PET-OMAD-S (machine-learned potential) run on NaBiS2 (Fdd2) finished: cell volume per atom = 23 Å³/atom
DFT (PBE) run on chalcopyrite-type zinc silicon phosphide finished: cell volume per atom = 19 Å³/atom
MACE-MPA-0 (machine-learned potential) run on AlInSb2 (P-4m2) finished: cell volume per atom = 33 Å³/atom
AM05 run on HfO8Ti2Zr (Amm2) finished: cell volume per atom = 10 Å³/atom
GFN1-xTB (tight binding) run on GaIn3N4 (P-43m) finished: cell volume per atom = 16 Å³/atom
DFT (PBE) run on CoNiPt2Si4 (Pm) finished: cell volume per atom = 14 Å³/atom
rev-vdW-DF2 run on BiSbSnTe4 (R3m) finished: cell volume per atom = 33 Å³/atom
DFT (r2SCAN) run on HfTiO4 (C2/m) finished: cell volume per atom = 13 Å³/atom
rev-vdW-DF2 run on 3R-tungsten disulfide (R3m) finished: cell volume per atom = 18 Å³/atom; vs observed: volume = 17.74 Å³/atom (diffraction)
MACE-MPA-0 (machine-learned potential) run on AgCdSb (F-43m) finished: cell volume per atom = 25 Å³/atom
PET-MAD-S 1.6 (machine-learned potential) run on SrCaTi2O6 (I-42m) finished: cell volume per atom = 12 Å³/atom
SevenNet-0 (machine-learned potential) run on HfNZr (Cmmm) finished: cell volume per atom = 16 Å³/atom